Simulation summary

Calculations on MgCd4O5 (I4/m) with r2SCAN+rVV10 yield a calculated direct gap E_g,dir of 1.688 eV. Calculations on CdZn2STe2 (I-4m2) with DD-PBE0 yield a calculated direct gap E_g,dir of 1.639 eV. Calculations on CaAl2Sb2 (R-3m) with HSE yield a calculated direct gap E_g,dir of 1.194 eV. Calculations on AlGaScN3 (#107) (under 4 GPa pressure) with DD-RSH-CAM yield a calculated direct gap E_g,dir of 2.181 eV. With DSH, we obtain for rhombohedral Al4C3 (-1.5% strain along [1-100], no Poisson relaxation) a calculated direct gap E_g,dir of 3.060 eV. With PBE0, we obtain for GaInCaTe2S2 (#1) a calculated direct gap E_g,dir of 3.576 eV. Calculations on 4H-SnS2 (+5.4% shear, axes [0001] and [1-100]) with HSE06+D3 yield a calculated direct gap E_g,dir of 2.518 eV, a strain energy per atom of 1.104 meV atom⁻¹ and a shearing stress of 0.246 GPa. Measurements on unstrained SnS2 (CdI2 type, P-3m1) find a smallest direct gap of 2.88 eV (single crystal, forbidden direct transitions, optical absorption). Calculations on Al2InPAs2 (#119) with MS2 yield a calculated direct gap E_g,dir of 1.681 eV. With DD-r2SCANH, we obtain for monoclinic CaC2-III a calculated direct gap E_g,dir of 5.304 eV. Calculations on ordered Rb0.5Na0.5CaP (#99) with DD-RSH-CAM yield a calculated direct gap E_g,dir of 2.309 eV. With HSE, we obtain for ZrCaF6 (#12) a calculated direct gap E_g,dir of 9.318 eV. Calculations on hexagonal LiO (P63/mmc) with MVS yield a calculated direct gap E_g,dir of 2.823 eV. As measured, LiO (P63/mmc) has an optical gap of 3.0 eV (powder, 295 K, UV/Vis diffuse reflectance). With GW (G0W0 from HSE06), we obtain for GaK2H5 (#123) a calculated direct gap E_g,dir of 3.905 eV. Calculations on ordered AlP0.8Sb0.2 (#160) with HISS yield a calculated direct gap E_g,dir of 1.750 eV. With HSE, we obtain for PbSi5 (#12) ((001) plane strained biaxially by -1.2%) a calculated direct gap E_g,dir of 0.475 eV, a strain energy per atom of 3.771 meV atom⁻¹ and a mean in-plane stress σ_∥ (positive = tensile) of -2.238 GPa. Calculations on Cu3As (#221) with HSEsol yield a calculated direct gap E_g,dir of 1.528 eV. Calculations on HgCN2 (#14) ((010) plane strained biaxially by +1.5%) with OFR2 yield a calculated direct gap E_g,dir of 2.137 eV. With r²SCAN, we obtain for tetragonal YNbO4 (I41/a) (+1.5% uniaxial strain along [001]) a calculated direct gap E_g,dir of 4.550 eV. In the lab, unstrained YNbO4 (C2/c) shows a band gap of 4.1 eV (powder, absorption edge and luminescence excitation). With optB88-vdW, we obtain for MgCaPO4F (#15) (+1.12% shear, axes [100] and [010]) a calculated direct gap E_g,dir of 5.912 eV. Calculations on Y2In2Se5S (Cm) (-1.5% uniaxial strain along [001]) with DD-RSH-CAM yield a calculated direct gap E_g,dir of 1.498 eV. With r²SCAN, we obtain for Ti2CN4 (#164) a calculated direct gap E_g,dir of 1.737 eV. With DFT-LDA, we obtain for ordered Cs0.75Rb0.25Au (#221) a calculated direct gap E_g,dir of 1.101 eV. Calculations on PbCaO2S (#99) (with the lattice vectors of CaSnO2S) with HSE yield a calculated direct gap E_g,dir of 1.057 eV. With DD-PBE0, we obtain for ordered InAl0.5Ga0.5Se3 (#1) a calculated direct gap E_g,dir of 1.892 eV. Calculations on Sr2BaI6 (#166) with HISS yield a calculated direct gap E_g,dir of 5.194 eV. Calculations on ordered Zn0.2Cd0.8S0.4Se0.6 (#160) (under biaxial strain of +2% in the (0001) plane, other dimensions fixed) with DD-r2SCANH yield a calculated direct gap E_g,dir of 1.892 eV. With optB86b-vdW, we obtain for Sn2ZrS2Se4 (#12) (under 1 GPa pressure) a calculated direct gap E_g,dir of 0.488 eV. Calculations on Sn2CdSe2Te (#156) (under biaxial strain of +3% in the (0001) plane, other dimensions fixed) with HSE yield a calculated direct gap E_g,dir of 0.518 eV, a strain energy per atom of 14.27 meV atom⁻¹ and a mean in-plane stress σ_∥ (positive = tensile) of 2.603 GPa. With HSE, we obtain for Al2SrTe4 (#97) (with the lattice vectors of CaAl2Te4) a calculated direct gap E_g,dir of 2.304 eV. Calculations on N (#194) (under 0.5 GPa pressure) with rev-vdW-DF2 yield a calculated direct gap E_g,dir of 6.702 eV. Experiment gives N2 (Pa-3) an optical gap of 8.5 eV (film, 6 K, VUV absorption). With r2SCANh, we obtain for ScYN2 (#59) (under biaxial strain of +1.5% in the (001) plane, other dimensions fixed) a calculated direct gap E_g,dir of 1.088 eV. Calculations on Ga3AlAs4 (P-43m) (on the lattice of Ga3AlP4) with GGA-PBEsol yield a calculated direct gap E_g,dir of 1.177 eV. As measured, Ga0.75Al0.25As (alloy, F-43m) has a band gap of 1.81 eV (film, 300 K, direct, reflectivity).